Simulation summary

PET-OMat-S (machine-learned potential) predicts that open-framework Si (Si24) (Cmcm) has an average volume per atom of 22.0 A^3/atom. Experimentally, Si (Fd-3m) has a volume of 20.02 Å³/atom (298 K, diffraction).
TASK predicts that β-SrHN(010) surface (5.8 Å thin film) has an ionization potential (IP) of 2.16 eV.